Calculated properties

With WC, we obtain for a (11-20)-oriented surface of rhombohedral ordered Ga0.5Al0.5N (R3m) (film 6.3 angstroms in thickness) an IP of 5.82 eV. With DFT-PBE, we obtain for a sheet of Sb2STe2 an IP of 5.21 eV. With DFT-PBE, we obtain for the (010) surface of SnSi2Ge3 (Cm) (4.0 Å film, hydrogen-capped) an IP of 4.69 eV. Calculations on a (001)-oriented surface of clausthalite (PbSe) (film 9.3 angstroms in thickness) with SCAN yield an IP of 4.63 eV. Calculations on a (111)-oriented surface of cubic Li2O (Fm-3m) (film 10.6 angstroms in thickness) with PBE+D3(BJ) yield an IP of 3.87 eV. Calculations on a (100)-oriented surface of orthorhombic AlIn2As2Sb (Imm2) (film 8.7 angstroms in thickness) with SCAN yield an IP of 5.04 eV. Calculations on a (11-20)-oriented surface of trigonal ordered Hg0.5Zn0.5S (P3m1) (film 6.0 angstroms in thickness) with rev-vdW-DF2 yield an IP of 6.15 eV. As measured, SnSe (orthorhombic (GeS-type, Pnma)) has an ionisation energy of 4.92 eV ((100) face, XPS secondary cut-off). With DFT-PBEsol, we obtain for a (001)-oriented surface of rock-salt SnSe (film 6.0 angstroms in thickness) an IP of 4.30 eV. With HSE06@PBE, we obtain for an atomically thin sheet of monoclinic ordered W0.5Mo0.5Se2 (Cm) (layer count 2) an IP of 5.25 eV. Measurements on V2Mn2O7 (phase not stated) find an ionisation energy of 5.5 eV (n-type film, UPS). Calculations on a (110)-oriented surface of beta-V2Mn2O7 (C2/m) (film 10.2 angstroms in thickness) with PBE+U yield an IP of 6.01 eV. With DFT-PBEsol, we obtain for a (001)-oriented surface of pyrite-type HAlO2 (film 9.5 angstroms in thickness) an IP of 6.99 eV. Calculations on the (11-20) surface of LiCuCl2 (P3m1) (5.8 Å film) with PBEsol+D3(BJ) yield an IP of 4.73 eV. With DFT-PBE, we obtain for a (11-20)-oriented surface of rhombohedral CdSiN2 (R3m) (film 9.4 angstroms in thickness) an IP of 4.98 eV. Calculations on a (010)-oriented surface of orthorhombic Na2S (Pnma) (film 6.5 angstroms in thickness) with DFT (LDA) yield an IP of 4.24 eV. Measurements on In2O3 (Ia-3) find an ionisation energy of 8.15 eV. With HSE06@PBE, we obtain for a (0001)-oriented surface of corundum-type In2O3 (film 9.8 angstroms in thickness) an IP of 7.62 eV. Calculations on an atomically thin sheet of rhombohedral BiSbSTe2 (R3m) (1 ML) with PBEsol+D3(BJ) (remark: doubtful) yield an IP of 5.13 eV. Calculations on a (010)-oriented surface of orthorhombic NbAlO4 (Pnc2) (film 11.5 angstroms in thickness) with DFT-PBE yield an IP of 7.23 eV. With PBE+D3, we obtain for a (001)-oriented surface of paratellurite (TeO2) (film 9.3 angstroms in thickness) an IP of 5.20 eV. With DFT-r2SCAN, we obtain for a (001)-oriented surface of diamond cubic Si (5.4 Å thick hydrogen-passivated film) an IP of 5.56 eV. In the lab, GaAs (F-43m) shows an ionisation energy of 5.4 eV. With DFT (LDA), we obtain for a (10-10)-oriented surface of wurtzite GaAs (film 3.4 angstroms in thickness) an IP of 5.49 eV. Calculations on an atomically thin sheet of orthorhombic AsN (Cmc21) (layer count 3) with DFT (LDA) yield an IP of 4.99 eV. Calculations on an atomically thin sheet of scacchite (MnCl2) (1 ML) with HSEsol (remark: not the ground state) yield an IP of 7.77 eV. With DFT-PBEsol, we obtain for the (10-11) surface of Sc2O3 (R-3c) (6.6 Å film) an IP of 7.78 eV. When the (110) surface of ZnTe (F-43m) is measured, the ionisation energy is 5.75 eV ((110) face). Calculations on the (110) surface of ZnTe (F-43m) (4.3 Å film) with DFT-PBEsol yield an IP of 5.35 eV. In the lab, AlN (P63mc) shows an ionisation energy of 9.5 eV (air-exposed epitaxial film, unchanged after sputter and anneal, synchrotron ARUPS). With DFT-PBEsol, we obtain for a (11-20)-oriented surface of wurtzite AlN (P63mc) (film 4.7 angstroms in thickness) an IP of 5.44 eV. Calculations on an atomically thin sheet of tetragonal Pb3CdO4 (P4mm) (1 ML) with HSE06@PBE (remark: doubtful) yield an IP of 5.22 eV. Calculations on a (001)-oriented surface of monoclinic AlScO3 (C2/m) (film 11.5 angstroms in thickness) with DFT-PBEsol yield an IP of 6.52 eV. Calculations on an atomically thin sheet of monoclinic TiS3 (P21/m) (layer count 2) with optB88-vdW yield an IP of 5.68 eV. With DFT-r2SCAN, we obtain for a (110)-oriented surface of half-Heusler NiTiSi (film 9.9 angstroms in thickness) an IP of 4.22 eV. With DFT-PBE, we obtain for a (110)-oriented surface of cubic CoMoSi (F-43m) (film 7.8 angstroms in thickness) an IP of 4.76 eV. With PBE+D3, we obtain for a (11-20)-oriented surface of trigonal ZnCdMg2O4 (P3m1) (film 8.3 angstroms in thickness) an IP of 5.66 eV. Calculations on a (100)-oriented surface of orthorhombic Si3GeSn2 (Imm2) (8.2 Å thick hydrogen-passivated film) with DFT-PBEsol yield an IP of 4.49 eV.